Computed values

RhTeCl [C2/m, #12] by Hartree-Fock → theoretical band-gap energy 7.50 eV [expt.: band gap = 0.7 eV (295 K, transmission EELS excitation onset)]
Au5Zn3 [P4/mmm, #123], at 10 GPa by hybrid DFT (HSE06) → theoretical band-gap energy 0.00 eV
Ba3SrTa2O9 [P6_3/m, #176] by DFT (PBEsol) → theoretical band-gap energy 4.16 eV
La3Rh2ZnGa2 [Imm2, #44] by hybrid DFT (HSE06) → theoretical band-gap energy 0.00 eV
BaScAuTe3 [Cmcm, #63] by revPBE0 → theoretical band-gap energy 1.57 eV
RhC6N6H3 [P-31m], +1.2% biaxial strain in the (0001) plane by hybrid DFT (HSE06) → theoretical band-gap energy 7.09 eV
Ga4S4SeTe [C2/m] by hybrid DFT (HSE06) → theoretical band-gap energy 0.00 eV
Ba3Sr5Ti8O24 [P4/mmm, #123] by B3LYP → theoretical band-gap energy 3.52 eV
Mg4Ag3 [I4/mmm, #139] by TPSS → theoretical band-gap energy 0.00 eV
BaPbTaNbO6 [F-43m, #216] by hybrid DFT (HSE06) → theoretical band-gap energy 0.00 eV
Rh4CoAl5 [P4/mmm, #123] by DFT (PBEsol) → theoretical band-gap energy 0.00 eV
Li2HgSiSSe3 [Cm, #8], Cm order with 67% unlike pairs by DFT (r2SCAN) → theoretical band-gap energy 1.64 eV
Sc3CoAg2 [Cmmm, #65], +2.4% biaxial strain in the (001) plane, other dimensions held by hybrid DFT (HSE06) → theoretical band-gap energy 0.00 eV
KTlAu2I4 [I222, #23] by hybrid DFT (HSE06) → theoretical band-gap energy 3.55 eV
V5InC2 [Immm, #71], on the lattice of V5AlC2 by DFT (r2SCAN) → theoretical band-gap energy 0.00 eV
C10H10O4Te2 [P-1, #2], at 1.5 GPa by evGW0@r2SCAN → theoretical band-gap energy 4.60 eV
Sn4Ge4SeSTe6 [Pm, #6], +1% biaxial strain in the (001) plane by PBE0 → theoretical band-gap energy 1.32 eV
CrVO4 [C2/m], on the lattice of NiVO4 by GW (G0W0 from r2SCAN) → theoretical band-gap energy 1.54 eV [expt.: CrVO4 (Cmcm): optical gap = 2.62 eV (from a Tauc plot for direct transitions, at room temperature, by optical absorption, on a pressed polycrystalline pellet)]
Cu2ZnSnS4 [I-42m], +0.75% uniaxial strain along [110] by hybrid DFT (HSE06) → theoretical band-gap energy 1.29 eV
Na2Se [Cmcm], on the lattice of Ag2Se by hybrid DFT (HSE06) → theoretical band-gap energy 2.67 eV
H6VO3F3 [R3m], at 1.5 GPa by PBEsol+DMFT → theoretical band-gap energy 1.85 eV
UPb3 [P4/mmm, #123] by hybrid DFT (HSE06) → theoretical band-gap energy 0.00 eV [expt.: UPb3 (Pm-3m): band gap = 0 eV (a metal, no gap)]
B1 CdS, +3.6% biaxial strain in the (111) plane, other dimensions held by hybrid DFT (HSE06) → theoretical band-gap energy 1.14 eV [expt.: unstrained CdS (wurtzite, zincblende): band gap = 2.42 eV (300 K, direct)]
Al2PAs [R3m, #160], -0.8% biaxial strain in the (10-10) plane by evGW0@r2SCAN → theoretical band-gap energy 2.14 eV